{"formula": "MgCd2Te3", "sg": "Cc", "case": "neutral cadmium-site vacancy (VCd)", "xc": "r2SCAN+rVV10", "change of the net moment by a vacancy [μB]": 0.00}
{"formula": "Cu3MgV4O14", "sg": "P1", "xc": "r2SCAN+U", "remark": "the magnetic order is undecided", "largest atomic moment [μB]": 0.73, "magnetisation [T]": 0.04, "lead of parallel spins over the best other order [meV per magnetic atom]": -5}
{"formula": "hcp hafnium", "sg": "P6_3/mmc", "observed": "shear modulus = 54.7 GPa (298 K, ultrasonic interferometry), Young's modulus = 138 GPa (hcp)", "xc": "DFT-r2SCAN", "shear modulus [GPa]": 62, "Young's modulus [GPa]": 157}
{"formula": "Sr4Al6O13", "sg": "I-43m", "xc": "r2SCAN+U ΔSCF, scaled to measurement", "estimated energy of Ce³⁺'s lowest 4f-5d absorption [eV]": 3.76}
{"formula": "FeSb2Se4", "sg": "R-3m", "xc": "r2SCAN+rVV10", "formation energy [eV per atom]": -0.24}
{"formula": "ZrNi15Sb4", "sg": "P4/mmm", "xc": "DFT-r2SCAN", "formation energy [eV per atom]": -0.15}
{"formula": "Sr3Ni4Ge4", "sg": "Immm", "xc": "DFT-r2SCAN", "formation energy [eV per atom]": -0.48}
{"formula": "TaNb2Te6", "sg": "C2/m", "xc": "r2SCAN+rVV10", "bulk modulus [GPa]": 42}